Simulation summary

GGA-PBE gives MgCd<sub>2</sub>Mn<sub>3</sub>Te<sub>6</sub> (P4/mmm, no. 123) (remark: doubtful: it includes the strain energy of another functional's geometry) a formation energy per atom of -0.21 eV atom⁻¹. r²SCAN gives HfO2 (P42/nmc) a mean atomic volume of 11.1 Å3/atom. In experiments on HfO2 (P21/c), the volume is 11.53 Å³/atom (diffraction). GFN1-xTB (tight binding) gives WZrS<sub>4</sub> (P-6m2, no. 187) (remark: doubtful: it relaxed to a cell whose proportions differ from the given one's by over 8%) a C<sub>33</sub> of 78.77 GPa and a C<sub>44</sub> of 9.11 GPa. GGA-PBE gives Li2Ni3NbO8 (P63mc) (-1.5% biaxial strain in the (0001) plane) a lattice strain perpendicular to the (0001) planes of 1.325 %. PET-OMAD-S (machine-learned potential) gives Li3Zn (Fm-3m) a modulus of rigidity (Hill average) of 8.67 GPa, an aggregate Young's modulus Y (VRH) of 23.33 GPa, a C<sub>11</sub> of 27.76 GPa, a C<sub>12</sub> of 23.83 GPa, a C<sub>44</sub> of 20.43 GPa and a Voigt-Reuss-Hill Poisson ratio ν<sub>VRH</sub> of 0.345. GGA-PBE gives SnGe2Si3N8 (Pm) (-2% uniaxial strain along [001]) a maximum distance from Ge to its first-shell neighbors of 1.888 Å and an average lateral strain of 0.549 %. GGA-PBE gives Cu<sub>2</sub>NiTi<sub>3</sub>S<sub>8</sub> (R-3m, no. 166) ((0001) plane strained biaxially by -0.8%) a net magnetization of 0.11 μB/atom. r²SCAN gives Mg2ScTaO6 (P4/mmm) (remark: doubtful) a hole eff. mass (directional harmonic avg.) of 1.731 m₀.